Computed values

Formula  Space group  Case  Functional  Remark  Result  measured
chalcopyrite AgGaSe2  I-42d  Ru substituting for Ga, 1 in 10  TASK  -  theoretical widest gap near the Fermi level 0.280 eV; theoretical gap between filled and empty levels 0.000 eV  undoped AgGaSe2 (chalcopyrite, I-42d): band gap 1.8 eV (298 K)
tetragonal Na15PbLi16S16  I4mm, No. 107  -  DFT (PBEsol)  -  theoretical widest gap near the Fermi level 2.077 eV; theoretical gap between filled and empty levels 0.365 eV  -
monoclinic Sr2CdTeO6  C2/m, No. 12  neutral oxygen vacancy (VO) (3-fold site), 30-atom cell  RS-DDH+SOC  -  theoretical widest gap near the Fermi level 3.077 eV; theoretical gap between filled and empty levels 3.077 eV  undoped Sr2CdTeO6 (P21/c): band gap 3.8 eV (powder, diffuse reflectance)
monoclinic Cs2PbTe2  C2/c, No. 15  tellurium-site iodine (ITe), 1 in 12  HISS  -  theoretical widest gap near the Fermi level 0.940 eV; theoretical gap between filled and empty levels 0.940 eV; net spin moment of the cell 1 μB; largest spin moment on one atom 0.274 μB  -
TaCl3Br  Immm  neutral Br vacancy, 30-atom cell  PBE0  doubtful  theoretical widest gap near the Fermi level 1.855 eV  -
monoclinic FeAsO4 (ferric arsenate)  C2, No. 5  iron-site cobalt (CoFe), 1 in 4  r2SCAN meta-GGA  doubtful  theoretical widest gap near the Fermi level 1.012 eV  -
Ca2SnO4  Pbam  -  r2SCAN+rVV10  -  theoretical widest gap near the Fermi level 3.509 eV; theoretical gap between filled and empty levels 3.509 eV  band gap 5.05 eV
rhombohedral KBa2TlI6  R3, No. 146  barium-site cesium (CsBa) (site 1 of 2), 1 in 8  WC  -  theoretical widest gap near the Fermi level 3.347 eV; theoretical gap between filled and empty levels 0.113 eV  -
delafossite AgInO2  R-3m  Pd substituting for In, 1 in 7  r2SCAN meta-GGA  -  theoretical widest gap near the Fermi level 0.883 eV; theoretical gap between filled and empty levels 0.000 eV  undoped AgInO2 (α, delafossite, R-3m): band gap 1.9 eV
rhombohedral Al6As5Sb  R3, No. 146  -  B1WC  -  theoretical widest gap near the Fermi level 2.196 eV; theoretical gap between filled and empty levels 2.196 eV  -
zinc-blende gallium arsenide  -  gallium-site antimony (SbGa), 6.25% Sb  PBE0  doubtful  theoretical widest gap near the Fermi level 0.701 eV  undoped GaAs (zincblende, F-43m): band gap 1.42 eV (298 K)
trigonal RaCa2Sb2  P-3m1, No. 164  antimony-site tellurium (TeSb), 1 in 12  HSE06 hybrid DFT  -  theoretical widest gap near the Fermi level 1.812 eV; theoretical gap between filled and empty levels 0.000 eV  -
columbite-type tin dioxide  -  tin-site gold (AuSn), 1 in 8  BEEF-vdW  doubtful  theoretical widest gap near the Fermi level 0.404 eV  SnO2 (Pbcn): band gap 3.74 eV (film, optical transmission)
monoclinic ordered In0.75Ga0.25Se0.5S0.5  Pm, No. 6  neutral gallium-on-indium antisite defect (GaIn) (next to 1 In, 1 S and 2 Se), 32-atom cell  r2SCANh  -  theoretical widest gap near the Fermi level 1.527 eV; theoretical gap between filled and empty levels 1.527 eV  -
2H-tungsten ditelluride  -  -  rev-vdW-DF2  -  theoretical widest gap near the Fermi level 0.837 eV; theoretical gap between filled and empty levels 0.837 eV  WTe2 (1T', 6-layer polytype): band gap 0.06 eV (quantum spin Hall monolayer on bilayer graphene/6H-SiC, scanning tunneling spectroscopy)
2H ε-gallium selenide  -  -  vdW-DF3-opt2  -  theoretical widest gap near the Fermi level 0.841 eV; theoretical gap between filled and empty levels 0.841 eV  band gap 2.1 eV (layered bulk, photoluminescence)